At the DFT (r2SCAN) level, Li2PtO2 (Immm) shows a cell volume per atom of 10.4 Å3/atom.
In experiments on NaLaMgWO6 (C2/m), the volume is 12.05 Å³/atom (diffraction). At the DFT (r2SCAN) level, NaLaMgWO6 (Pc) shows a cell volume per atom of 12.0 Å3/atom.
At the r2SCAN+rVV10 level, Ga2TaTe5 (P-1) shows a cell volume per atom of 31.0 Å3/atom.
According to r2SCAN+rVV10, InAlSb2 (P-4m2) has a cell volume per atom of 31.8 Å3/atom.
According to DFT (r2SCAN), VWCu2 (P21/m) (no spin) has a cell volume per atom of 13.1 Å3/atom.
According to r2SCAN+rVV10, Mo3Bi (I4/mmm) has a cell volume per atom of 20.0 Å3/atom.
According to r2SCAN+rVV10, HfMoO5 (P21/c) has a cell volume per atom of 12.1 Å3/atom.
According to r2SCAN+U, olivine LiCoAsO4 has a cell volume per atom of 10.9 Å3/atom.
According to LAK, Rb2SiP2 (Ibam) has a cell volume per atom of 29.7 Å3/atom.
At the DFT (r2SCAN) level, ZrAu2Al2 (I4/mmm) shows a cell volume per atom of 17.6 Å3/atom.
At the r2SCAN+rVV10 level, TbInZrS5 (P4/nmm) shows a cell volume per atom of 27.9 Å3/atom.
According to r2SCAN+rVV10, MgMo2Se7 (P1) has a cell volume per atom of 24.4 Å3/atom.